Simulation summary

formula  symmetry  system  method  remark  result  experiment
fcc palladium  -  -  DFT-PBEsol  -  volume per atom 14.6 Å^3/atom  volume 14.71 Å³/atom (diffraction)
Mo2S3Se  Pmc2_1, No. 26  -  rev-vdW-DF2  -  formation energy per atom -0.94 eV/atom  -
Bi2FeAlO6  R3, No. 146  under biaxial strain of +1.6% in the (11-20) plane  DFT-PBE  -  largest single-site spin moment (m_max) 3.923 Bohr magnetons; ΔE vs. the undeformed cell 2.755 meV per atom; mean in-plane stress (negative in compression) 2.366 GPa  -
ZrSSe  P3m1  -  rev-vdW-DF2  -  calculated E_gap 0.47 eV  ZrSSe (P-3m1): band gap 1.46 eV (single crystal, n-type, approximate)
Mn2PBr  R3m, No. 160  -  DFT-PBE  not the ground state  density 3.619 g/cm3; mean nearest-neighbor separation 2.429 angstrom; unit cell dimension a 4.028 angstrom; c-axis lattice parameter 21.62 angstrom; mean radius of the first coordination shell around the manganese site 2.527 angstrom  -
perovskite caesium calcium fluoride  -  under biaxial strain of +2% in the (001) plane  DFT-PBE  -  calculated E_gap 7.11 eV  -
CoSb2Te4  -  two-dimensional structure, under an in-plane biaxial strain of +0.75%  DFT-PBE  -  total magnetic moment per atom 0.15 μ_B/atom  -
MoTaSe4  P-6m2  -  PBE+D3(BJ)  -  formation energy per atom -0.74 eV/atom  -
gadolinium scandium oxide  P3m1, No. 156  -  MACE-MPA-0 (machine-learned potential)  -  formation energy per atom -3.55 eV/atom  -
SnSi3O8  Cmmm, No. 65  -  DFT-PBEsol  without LO-TO splitting  ω_max(Γ) 890 1/cm  -
KAlO2  Fd-3m  -  DFT-PBEsol  -  unit cell dimension a 8.042 angstrom; density 2.505 g/cm3; mean nearest-neighbor separation 2.139 angstrom  a = 7.69 Å (cubic, high-cristobalite related)
Cd2SeTe  R3m  -2% biaxial strain in the (0001) plane  PBE+D3(BJ)  -  volume per atom 31.3 Å^3/atom  -
scandium orthoaluminate  R32, No. 155  uniaxial strain ∥ [0001]: +1.2%  PET-OMat-S (machine-learned potential)  -  volume per atom 10.4 Å^3/atom  unstrained ScAlO3 (Pnma): volume 9.30 Å³/atom (diffraction)
Ge2STe  Cm, No. 8  uniaxial strain ∥ [100]: -1.2%  DFT-HSE06  -  calculated E_gap 0.95 eV  -
SrTaNb2C6  Cm  -  DFT-r2SCAN  -  N(E) within ~0.2 eV of E_F 0.368 states/eV per atom  -
Rb5Hg3  P3m1, No. 156  keeping the Rb5Ag3 lattice  DFT-PBE  -  mean nearest-neighbor separation 3.686 angstrom; mean radius of the first coordination shell around the mercury site 3.397 angstrom  -